r2SCAN meta-GGA gives ZrH3 in Pm-3n a net spin moment of 0.0 μ_B/atom.
r2SCAN meta-GGA gives CsTiF5 in Pnma, #62 a formation energy per atom of -3.6 eV/atom.
r²SCAN+rVV10 predicts that Li3CrI4Br2 in C2, #5 (remark: the magnetic order is undecided) has a maximum local moment m_max of 2.96 μB, a saturation magnetic polarisation J_s of 0.12 T and a magnetic energy difference ΔE = E_other − E_FM (lowest-energy other order) of 0.0 meV per magnetic atom.
r²SCAN+U fit to orders predicts that K2NiF4-type potassium tetrafluorocobaltate(II) has a spin-wave bandwidth (total-energy mapping method) of 24 meV, a Curie-Weiss temperature from energy mapping of -143 K, a spin-wave velocity (total-energy mapping) of 10.4 km s⁻¹ and a mean-field T_N from exchange constants fitted to magnetic orderings of 138 K.
the RPA on formation and cohesion (on PBE's orbitals) predicts that NaNbSe2 in P63/mmc, #194 has a RPA-calculated E_form of -1.19 eV/atom and an atomisation energy per atom within the random phase approximation (RPA) of 4.30 eV/atom.
r2SCAN meta-GGA predicts that CeNi2Sb2 in I4/mmm has a V/N of 20 A^3/atom.
r²SCAN+rVV10 gives KOH·5H2O in P1, #1 a crystallographic density D_x of 1.69 g/cm^3, a decomposition energy (negative if stable) of 25 meV atom⁻¹ and a cohesive energy (E_coh) of 3.57 eV/atom.
GGA-PBEsol gives CsSn2Cl5 in I4/mcm, #140 a net spin moment of 0.0 μ_B/atom.
r²SCAN+rVV10 predicts that Fe3(HPO4)2(OH)5·H2O in P1, #1 has a maximum local moment m_max of 3.92 μB, a saturation magnetic polarisation J_s of 0.23 T and a magnetic energy difference ΔE = E_other − E_FM (lowest-energy other order) of -111 meV per magnetic atom.
r2SCAN meta-GGA gives Zr4CdZn2 in Cmmm, #65 a crystallographic density D_x of 7.30 g/cm^3, a decomposition energy (negative if stable) of 39 meV atom⁻¹, a cohesive energy (E_coh) of 4.02 eV/atom and an electronic DOS g(E_F) of 1.00 per eV per atom.
r²SCAN+U+rVV10 fit to orders predicts that NaVF3 in R-3c, #167 has a spin-wave bandwidth (total-energy mapping method) of 6 meV, a Curie-Weiss temperature from energy mapping of -34 K and a spin-wave velocity (total-energy mapping) of 2.2 km s⁻¹. In experiments on NaVF3 (distorted perovskite, Pnma), the Curie-Weiss temperature is -59 K (magnetic susceptibility).
HSE06 hybrid DFT predicts that Ce3Y4O12 in P-1, #2 has a calculated E_g^dir of 3.83 eV.
r²SCAN+U predicts that Ra2VSi2O7Br in P4bm, #100 has a shear modulus of elasticity of 54 GPa and a Young's modulus of 137 GPa.
r2SCAN meta-GGA predicts that MgMn2P2 in I4/mmm, #139 has a maximum local moment m_max of 1.89 μB, a saturation magnetic polarisation J_s of 0.65 T, an abs(P(E_F)) of 33 % and a magnetic energy difference ΔE = E_other − E_FM (lowest-energy other order) of 18 meV per magnetic atom.
r2SCAN meta-GGA gives Mg2TaN3 in Cmc21, #36 a net spin moment of 0.0 μ_B/atom.
r2SCAN meta-GGA gives lithium chromate in Fd-3m, #227 a V/N of 10 A^3/atom. Experimentally, Li2CrO4 (R-3) has a volume of 12.68 Å³/atom (diffraction).
r2SCAN meta-GGA predicts that LiAsH2 in P-421m, #113 has a net spin moment of 0.0 μ_B/atom.
r2SCAN meta-GGA gives LaBe3As3 in P-31m a V/N of 19 A^3/atom.
r2SCAN meta-GGA gives nickel(III) phosphate in C2/c, #15 a V/N of 10 A^3/atom.
r²SCAN+rVV10 gives Al3RhO6 in P-1, #2 a net spin moment of 0.0 μ_B/atom.
r2SCAN meta-GGA predicts that lithium carbonate in Cc, #9 has a calculated band gap E_g of 5.6 eV. When Li2CO3 (C2/c) is measured, the optical gap is 7.5 eV (roughly, between 7.1 and 7.6 eV by the onset's assumed shape, at 295 K, by reflection electron energy loss spectroscopy).
GGA-PBE predicts that Cr3N2 in I4/mmm, #139 (NM calculation) has a shear modulus of elasticity of 156 GPa and a Young's modulus of 397 GPa.
r²SCAN+U predicts that GaCrO3 in R3c, #161 has a degree of spin polarisation of a current flowing in the best direction of 0.0 %, a maximum altermagnetic spin splitting of 0.00 eV, an average altermagnetic (AM) splitting of opposite-spin bands of 0.000 eV and an energy of the lowest non-altermagnetic order relative to the lowest altermagnetic order of -23.4 meV per magnetic atom.
r²SCAN+U gives FeNbBr6 in C2/m, #12 a formation energy per atom of -0.9 eV/atom.